Calculated properties

Task: estimate the LDA result for MgZrF<sub>6</sub> (magnesium hexafluorozirconate) (space group P4/mmm, no. 123) (ε<sub>biax</sub> = +2.4% in the (001) plane).
Answer: calculated VBM–CBM gap 0.00 eV

Task: estimate the r2SCAN result for PbRuBa<sub>2</sub>S<sub>6</sub> (space group P4/mmm, no. 123) (external pressure of 3 GPa).
Answer: calculated VBM–CBM gap 0.00 eV

Task: estimate the r2SCAN result for rhombohedral silver bismuth selenide (external pressure of 3 GPa).
Answer: calculated VBM–CBM gap 0.45 eV
When AgBiSe2 (P-3m1) at ambient pressure is measured, the band gap is 0.6 eV (at an unstated temperature).

Q: What does LDA give for In<sub>2</sub>NiCo<sub>2</sub> (space group R3m, no. 160)?
A: The calculated VBM–CBM gap is 0.00 eV.

Task: estimate the rVV10 result for C<sub>20</sub>H<sub>16</sub>Br<sub>2</sub> (space group P-1, no. 2) (external pressure of 3 GPa).
Answer: calculated VBM–CBM gap 2.63 eV

Task: estimate the HSE06 result for Mn5SeTe4 (space group I-4m2) (spins alternating (100) planes).
Answer: calculated VBM–CBM gap 2.66 eV

Q: What does HSE12s give for GaMg (space group C2/m, no. 12) (+1.6% uniaxial strain parallel to [001])?
A: The calculated VBM–CBM gap is 0.00 eV.

Q: What does HISS give for Ru7Si2O12 (space group C2/c) (remark: doubtful)?
A: The calculated VBM–CBM gap is 0.41 eV.

Q: What does PBEsol give for Co<sub>13</sub>Mn<sub>3</sub> (space group Cmm2, no. 35) (remark: doubtful)?
A: The calculated VBM–CBM gap is 0.00 eV.

Task: estimate the r2SCAN-L result for ordered Si<sub>3.5</sub>Ge<sub>0.5</sub>C<sub>3</sub> (space group R3m, no. 160).
Answer: calculated VBM–CBM gap 0.00 eV

Task: estimate the B3PW91 result for NbLu<sub>2</sub>NaO<sub>6</sub> (space group R3, no. 146) (ordered, space group R3, 100% unlike pairs).
Answer: calculated VBM–CBM gap 5.81 eV

Q: What does r2SCAN give for Pb3ZnTe4 (space group R-3m) (remark: doubtful: the gap is so narrow that the bands may be crossed or inverted)?
A: The calculated VBM–CBM gap is 0.07 eV.

Task: estimate the PBEsol+SOC result for NiCo<sub>3</sub>Ta<sub>2</sub>Si<sub>4</sub> (space group P-4m2, no. 115).
Answer: calculated VBM–CBM gap 0.00 eV

Task: estimate the TASK result for TiCuIn<sub>2</sub>S<sub>4</sub> (space group Amm2, no. 38) (using the In<sub>2</sub>CuMnS<sub>4</sub> cell parameters).
Answer: calculated VBM–CBM gap 0.00 eV

Q: What does PBEsol give for Hg<sub>3</sub>MgSeSTe<sub>2</sub> (space group Cm, no. 8)?
A: The calculated VBM–CBM gap is 0.00 eV.

Task: estimate the AM05 result for Cs<sub>2</sub>Te<sub>3</sub> (space group Cmc2<sub>1</sub>, no. 36).
Answer: calculated VBM–CBM gap 0.52 eV